Computed values

Calculations on Mn2Sb3O6Cl [P2/c] with r²SCAN+U+rVV10 yield a volume of 17 Å³ per atom. When it is measured, the volume is 16.91 Å³/atom (293 K, diffraction).
Calculations on Ag₁₁CrV₁₂F₇₂ [C2/m, #12] with r²SCAN yield a volume of 15 Å³ per atom.
With r²SCAN, we obtain for Hf₃Se₄ [P6₃/m, #176] a volume of 24 Å³ per atom.
With r²SCAN+U, we obtain for Y₂₄Cu₇VO₄₈ [P1, #1] a volume of 13 Å³ per atom.
With r²SCAN, we obtain for Li₂O [Fm3̄m, #225] a volume of 8 Å³ per atom. In experiments on it, the volume is 8.18 Å³/atom (diffraction).
Calculations on Au₃₂N [Pm3̄m, #221] (NSP calculation) with r²SCAN yield a volume of 17 Å³ per atom.
With PBEsol, we obtain for Sc₄Bi₃Te [Cmmm, #65] a volume of 26 Å³ per atom.
Calculations on SrInP [Pnma, #62] with r²SCAN yield a volume of 28 Å³ per atom.
With r²SCAN, we obtain for ThGe₃ [Pm3̄m, #221] a volume of 21 Å³ per atom.
With HSE06, we obtain for Ba₃Fe₃Ge₂TaO₁₄ [P321, #150] a volume of 15 Å³ per atom.
Calculations on K₃V₃O₈ [P3̄m1, #164] with r²SCAN+U+rVV10 yield a volume of 14 Å³ per atom.
With r²SCAN, we obtain for BaLa₄Ag₅ [P4/mmm, #123] a volume of 29 Å³ per atom.
Calculations on orthorhombic Sc₂Mo₃O₁₂ with r²SCAN+U yield a volume of 18 Å³ per atom.
With r²SCANh, we obtain for ilmenite-type MgSnO₃ [R3̄, #148] a volume of 11 Å³ per atom.
With r²SCAN+rVV10, we obtain for Zn3Te2Se [Cc] a volume of 26 Å³ per atom.
Calculations on rock-salt CaSe with r²SCAN+rVV10 yield a volume of 26 Å³ per atom.
With r²SCAN, we obtain for LaNiBiO [P4/nmm, #129] a volume of 20 Å³ per atom.
With r²SCAN, we obtain for KLaSiS₄ [P2₁, #4] a volume of 26 Å³ per atom.
Calculations on Cs₃SbSe₃ [P2₁3, #198] with r²SCAN+rVV10 yield a volume of 42 Å³ per atom. In the lab, it shows a volume of 42.44 Å³/atom (diffraction).
With r²SCAN, we obtain for Ni3Al13 [R3c] a volume of 15 Å³ per atom.
With r²SCAN, we obtain for Ta₅Sb₄ [I4/m, #87] a volume of 21 Å³ per atom. In experiments on it, the volume is 20.62 Å³/atom (293 K, diffraction).
Calculations on Ba₂Cu₂ThTe₅ [C2/m, #12] with r²SCAN+rVV10 yield a volume of 32 Å³ per atom.
With r²SCAN, we obtain for Ru36O [P3m1] (no spin) a volume of 13 Å³ per atom.
With r²SCANh, we obtain for La₇Cu₁₆NiO₃₂ [P1, #1] a volume of 12 Å³ per atom.
Calculations on Rb₂Pb₂Se₃ [C2/c, #15] with r²SCAN+rVV10 yield a volume of 34 Å³ per atom.
With r²SCAN, we obtain for CsSrFe₄As₄ [P4/mmm, #123] a volume of 22 Å³ per atom.
With r²SCAN, we obtain for CoIn7Ga8Al16O48 [C2] a volume of 11 Å³ per atom.
Calculations on Lu15ScZr16O56 [C2] with r²SCAN yield a volume of 16 Å³ per atom.
Calculations on Bi₁₅GaV₁₆O₆₄ [I4̄m2, #119] with r²SCAN yield a volume of 14 Å³ per atom.
Calculations on InGa5N6 [P3m1] with r²SCAN yield a volume of 12 Å³ per atom.
Calculations on Ti₆C₅ [C2/m, #12] with LDA yield a volume of 11 Å³ per atom.
With r²SCAN, we obtain for Mn₃₁AuN₃₂ [I4/mmm, #139] a volume of 9 Å³ per atom.